First-principles data

Bi3Te2S (P-3m1), -2.4% biaxial strain in the (0001) plane / DFT-LDA (remark: doubtful: the gap is so narrow that the bands may be crossed or inverted) / calculated VBM–CBM gap 0.03 eV
TaW2N3 (R32, no. 155), (0001) plane strained biaxially by +3% / DFT (r2SCAN) / calculated VBM–CBM gap 0.00 eV
HfW (P4/mmm, no. 123) / DFT (PBEsol) / calculated VBM–CBM gap 0.00 eV
Hf2Sn3O10 (Cmmm, no. 65) / AM05 / calculated VBM–CBM gap 2.13 eV
SnS2 (I-42d, no. 122) / mBJ / calculated VBM–CBM gap 2.86 eV; vs expt.: SnS2 (CdI2 type, berndtite, P-3m1): band gap 2.2 eV
ordered SnSe0.5Te0.5 (C2/m, no. 12) / HSE06@PBE / calculated VBM–CBM gap 0.52 eV
TiSnTeSSe2, two-dimensional crystal, biaxial strain ε∥ = +2% / hybrid DFT (HSE06) (remark: doubtful: the step to a band edge, which was taken from another method's bands, may not hold here) / calculated VBM–CBM gap 0.35 eV
NaYZr2O6 (Amm2), started as Cm / mBJ / calculated VBM–CBM gap 4.79 eV
Li4SrSe2Br2 (P4/mmm, no. 123) / PBE0@PBE / calculated VBM–CBM gap 4.54 eV
CuAu-type In0.5Ga0.5As, (001) plane strained biaxially by -0.8% / hybrid DFT (HSE06) / calculated VBM–CBM gap 0.70 eV; vs expt.: In0.5Ga0.5As (alloy): band gap 0.8 eV (polycrystal, 100 K, direct, n = 5e16 to 2.5e18 cm-3, photoconductivity)
PbGeBi2 (R3m, no. 160) / rev-vdW-DF2 / calculated VBM–CBM gap 0.00 eV
orthorhombic InS (Pnnm) / DFT (PBEsol) / calculated VBM–CBM gap 0.84 eV; vs expt.: band gap 2.07 eV (β, orthorhombic, indirect)
LiBaB3S6 (Cc), +2% biaxial strain in the (001) plane / DFT (PBE) / calculated VBM–CBM gap 2.81 eV
KCrS2 (R-3m, no. 166), in the KTiS2 lattice / DFT (PBEsol) / calculated VBM–CBM gap 0.98 eV
SnZrWSe6 (P3m1) / hybrid DFT (HSE06) / calculated VBM–CBM gap 0.00 eV
alpha-TiNBr (Pmmn), -4.5% uniaxial strain along [001] / hybrid DFT (HSE06) / calculated VBM–CBM gap 1.55 eV
Th2N2BrCl (P2_1/m, no. 11) / DFT (PBEsol) / calculated VBM–CBM gap 2.31 eV
GeSSe (P2_1/m, no. 11), in the SnSSe lattice / PBE+D3(BJ) / calculated VBM–CBM gap 0.00 eV
Cu2PbGeS4 (I-4, no. 82), (001) plane strained biaxially by +2.4% / DFT (r2SCAN) / calculated VBM–CBM gap 0.78 eV; vs expt.: unstrained Cu2PbGeS4 (P31): band gap 1.55 eV (powder, diffuse reflectance)
ordered GaP0.5As0.5 (F-43m, no. 216) / PBE0@PBE / calculated VBM–CBM gap 2.55 eV; vs expt.: GaP0.5As0.5 (alloy, F-43m): band gap 2.05 eV
ordered WS1.5Se0.5, two-dimensional crystal, uniaxially strained by -1.5% along a shortest lattice vector / HSE06@PBE / calculated VBM–CBM gap 2.42 eV
Pb2HfTiO6 (R3m, no. 160) / revPBE / calculated VBM–CBM gap 2.62 eV
Bi2RuFeO6 (C2/m, no. 12), 3 GPa / DFT (r2SCAN) / calculated VBM–CBM gap 0.00 eV
wurtzite SiC / PBE0@PBE / calculated VBM–CBM gap 3.81 eV; vs expt.: band gap 3.3 eV (2H, indirect)
ordered Cd0.25Zn0.75O (P3m1, no. 156) / DFT (PBEsol) (remark: doubtful: the gap is so narrow that the bands may be crossed or inverted) / calculated VBM–CBM gap 0.10 eV; vs expt.: Cd0.25Zn0.75O (alloy, P63mc): band gap 2.46 eV (film, near-band-edge luminescence)
KLaTe2 (R-3m, no. 166) / DFT (PBE) / calculated VBM–CBM gap 1.69 eV
Ba3Pb2SnO9 (Cmmm, no. 65), 10 GPa / DFT (PBE) / calculated VBM–CBM gap 0.00 eV
ScNbZr2Cl6 (Amm2, no. 38), 1.5 GPa / rVV10 / calculated VBM–CBM gap 0.00 eV
t-ZrO2, (110) plane strained biaxially by -1% / HSE06@PBE / calculated VBM–CBM gap 6.05 eV; vs expt.: unstrained ZrO2 (tetragonal, P42/nmc): band gap 5.8 eV
ordered W0.5Mo0.5O3 (P4mm, no. 99), -0.8% [100] uniaxial strain / BLYP (remark: doubtful: the gap is so narrow that the bands may be crossed or inverted) / calculated VBM–CBM gap 0.03 eV
LuAlO3 (Cm, no. 8) / PBE+D3(BJ) / calculated VBM–CBM gap 3.65 eV
ZrW3Si8 (Cm, no. 8) / DFT (PBE) / calculated VBM–CBM gap 0.00 eV